With r²SCAN, we obtain for D022 NbAl3 (remark: without LO-TO splitting) a highest phonon wavenumber at q = 0 (without LO–TO splitting) of 368 1/cm.
With EAM (force field), we obtain for hexagonal AlCu (P-6m2) (+1.6% isotropic strain within the (0001) plane) (remark: doubtful: it relaxed to a cell whose proportions differ from the given one's by over 8%; without LO-TO splitting) a highest phonon wavenumber at q = 0 (without LO–TO splitting) of 291 1/cm.
In experiments on AgGaSe2 (I-42d), the highest zone-centre phonon is 252.1 cm⁻¹ (polarised infrared spectroscopy). Calculations on chalcopyrite AgGaSe2 with LDA (remark: without LO-TO splitting) yield a highest phonon wavenumber at q = 0 (without LO–TO splitting) of 248 1/cm.
Calculations on tetragonal Ag2GaFeTe4 (I-4) with PET-OMat-S (machine-learned potential) (remark: without LO-TO splitting) yield a highest phonon wavenumber at q = 0 (without LO–TO splitting) of 207 1/cm.
Calculations on L10 PdZn (P4/mmm) (+1% uniaxial strain along [100]) with PW91 (remark: without LO-TO splitting) yield a highest phonon wavenumber at q = 0 (without LO–TO splitting) of 178 1/cm.
With PBEsol, we obtain for GeTiO4 (Cmmm) (on the lattice of GeSiO4) (remark: without LO-TO splitting) a highest phonon wavenumber at q = 0 (without LO–TO splitting) of 988 1/cm.
With PBEsol, we obtain for tetragonal PbCdTe2 (P-4m2) (remark: without LO-TO splitting) a highest phonon wavenumber at q = 0 (without LO–TO splitting) of 133 1/cm.
With PBE, we obtain for trigonal ordered In0.5Ga0.5N (P3m1) (remark: without LO-TO splitting) a highest phonon wavenumber at q = 0 (without LO–TO splitting) of 619 1/cm.
Calculations on hexagonal TaCu (P-6m2) with PBE (remark: without LO-TO splitting) yield a highest phonon wavenumber at q = 0 (without LO–TO splitting) of 214 1/cm.
With PET-OMat-S (machine-learned potential), we obtain for RuCoIrSi6 (P3m1) (remark: without LO-TO splitting) a highest phonon wavenumber at q = 0 (without LO–TO splitting) of 350 1/cm.
Calculations on BaCaHf2O6 (P4/mmm) with PBEsol (remark: without LO-TO splitting) yield a highest phonon wavenumber at q = 0 (without LO–TO splitting) of 825 1/cm.
Calculations on W2MoSi6 (C222) (+2% biaxial strain in the (001) plane, other dimensions held) with PET-OMat-S (machine-learned potential) (remark: without LO-TO splitting) yield a highest phonon wavenumber at q = 0 (without LO–TO splitting) of 397 1/cm.